compound, space group, functional, average volume per atom [Å³/atom], experimental value
orthorhombic AuLiAsCl, #59, PBEsol, 19.7, -
tetragonal LaGaO3 (lanthanum gallium oxide), #140, PBE, 12.2, LaGaO3 (Pnma): volume 11.74 Å³/atom (diffraction)
monoclinic GaIn4Sb3As2, #8, PBEsol+D3(BJ), 30.2, -
orthorhombic WTaGe2Si2, #38, MACE-MPA-0 (machine-learned potential), 14.7, -
spinel Ti2LiO4, -, SevenNet-l3i5 (machine-learned potential), 10.8, volume 10.55 Å³/atom (diffraction)
rhombohedral Ag2Na3Cl5, #166, PBE, 22.6, -
tetragonal IrNi3Ge2Si2, #107, SevenNet-0 (machine-learned potential), 13.1, -
trigonal Cd8Se3STe4, #156, PBEsol, 30.7, -